Compound	Space group	System	lab value	Theory	Remark	Result
InGa2AlSb4 (indium gallium aluminum antimonide)	I-4	+3% strain along [110], no Poisson relaxation	-	mTASK	-	theoretical band gap 0.83 eV
BeHgMnTe3 (beryllium mercury manganese telluride)	Imm2	-	-	r2SCAN	not the ground state	lowest zone-center optical phonon frequency (negative if imaginary) 26.13 cm^-1
Ga3P2Sb	I-4m2	P = 3 GPa	-	r2SCAN	-	unit-cell edge length a 3.964 Å; lattice constant c 16.82 Å; calculated density 4.936 g cm⁻³; mean NN distance 2.399 Å; minimum distance from Sb to its nearest neighbors 2.555 Å; largest Sb–ligand distance in the first coordination shell 2.555 Å
CaPb2Cl6 (calcium lead chloride)	C2/m	-	-	r2SCAN+rVV10	-	ΔE_f -1.87 eV per atom
intermetallic CaPdAg4	F-43m	biaxially strained by +1% in the (111) plane	-	PBEsol	-	average volume per atom 18.8 Å³/atom
intermetallic Ta5Pd2	I4/mmm	biaxially strained by +0.8% in the (001) plane	-	PBEsol+DMFT	-	largest screened d-shell local moment in the paramagnetic phase 0.014 μ_B; largest instantaneous d-shell moment m_inst 0.802 μ_B; quasiparticle mass renormalisation 1.004
LiSrAs (lithium strontium arsenide)	P63/mmc	-	LiSrAs (Pnma): volume = 23.13 Å³/atom (295 K, diffraction)	HSE06	-	average volume per atom 23.7 Å³/atom
In3Se2S2	C2/m	biaxially strained by -3% in the (001) plane	-	PET-OMat-S (machine-learned potential)	-	lowest zone-center optical phonon frequency (negative if imaginary) 50.83 cm^-1
Nb3Se (niobium selenide)	Pm-3n	-	-	HSE06	-	average volume per atom 16.6 Å³/atom
Ta2VMo2	R-3m	-	-	r2SCAN	-	density of states N(E) averaged over approximately E_F ± 0.2 eV 0.846 states/eV per atom
SrYCuS3 (strontium yttrium copper sulfide)	Cmcm	-	-	PET-OMat-S (machine-learned potential)	-	bulk modulus K 56 GPa
Mn3ZnC (manganese zinc carbide)	Pm-3m	-	a = 3.93 Å (powder)	r2SCAN	-	unit-cell edge length a 3.972 Å; calculated density 6.418 g cm⁻³; mean NN distance 2.150 Å; average distance from C to its 6 nearest neighbors 1.986 Å